How well do first-principles methods describe FeCl2 (R-3m)?

Formation energy
- calculated, r2SCAN+rVV10: -1.148 eV/atom
- calculated, rev-vdW-DF2: -0.843 eV/atom
- expt.: -342 kJ/mol, or -1.18 eV/atom (formation enthalpy, trigonal)
- expt.: -341.79 kJ/mol, or -1.1808 eV/atom (formation enthalpy, 298.15 K)
- expt.: -342.3 kJ/mol, or -1.183 eV/atom (formation enthalpy, 298 K)
- expt.: -341.8 kJ/mol, or -1.181 eV/atom (formation enthalpy, lawrencite, 298 K)

Net moment
- calculated, PW91: 1.333 μB/atom
- calculated, PBEsol: 1.333 μB/atom
- calculated, r2SCAN+rVV10: 1.333 μB/atom
- calculated, r2SCAN: 1.333 μB/atom
- calculated, optB88-vdW: 1.333 μB/atom
- calculated, LDA (VWN): 1.333 μB/atom
- calculated, rev-vdW-DF2: 1.333 μB/atom
- calculated, PBE: 1.333 μB/atom
- calculated, HSE06: 1.333 μB/atom
- calculated, vdW-DF2: 1.333 μB/atom
- calculated, LDA: 1.333 μB/atom
- calculated, SCAN: 1.333 μB/atom
- expt.: 1.467 μB (saturation moment per atom, single crystal, in a saturating field, 4.2 K, saturation magnetisation above the metamagnetic transition)

Lattice constant c
- calculated, rev-vdW-DF2: 17.54 Å
- expt.: 17.6 Å (CdCl2 type, 298 K)
- expt.: 17.55 Å (CdCl2 type, X-ray powder diffraction)